Calculated properties

Within r2SCAN, orthorhombic niobium subcarbide in Pnnm (non-spin-polarized) is found to have an energy of formation of -0.6 eV per atom. In experiments on Nb2C (Mo2C type, hexagonal, P63/mmc), the formation enthalpy is -190 kJ/mol (298 K). Within r2SCAN, 211 MAX phase vanadium aluminum carbide is found to have an energy of formation of -0.6 eV per atom. As measured, it has a formation enthalpy of -188 kJ/mol (give or take 0.037, at 298 K, from a reaction's equilibrium temperature). rhombohedral Sc8CN3 in R-3m was studied in r2SCAN, where its energy of formation equals -1.2 eV per atom. Within r2SCAN, tetragonal SrTa2Ir2 in I4/mmm is found to have an energy of formation of -0.5 eV per atom. Within r2SCAN, orthorhombic Ti3SnO8 in Cmmm is found to have an energy of formation of -2.9 eV per atom. tetragonal thallium indium ditelluride was studied in r2SCAN, where its energy of formation equals -0.5 eV per atom. NaCl-type thorium mononitride was studied in r2SCAN, where its energy of formation equals -1.7 eV per atom. Measurements on it find a formation enthalpy of -93.5 kcal/mol (single crystal, 298 K). ZrGeSb in P4/nmm was studied in r²SCAN+rVV10, where its energy of formation equals -0.7 eV per atom. InGeSe in R-3m was studied in r²SCAN+rVV10, where its energy of formation equals -0.4 eV per atom. Co2FeSi in Fm-3m was studied in r2SCAN, where its energy of formation equals -0.4 eV per atom. Measurements on it find a formation enthalpy of -154 kJ/mol, or -0.398 eV/atom (powder, 298 K, high-temperature direct synthesis calorimetry). α-Ta2C in P-3m1 was studied in r²SCAN+rVV10, where its energy of formation equals -0.7 eV per atom. In the lab, it shows a formation enthalpy of -197.5 kJ/mol (298 K). tetragonal TiTaC2 in I41/amd was studied in r2SCAN, where its energy of formation equals -0.9 eV per atom.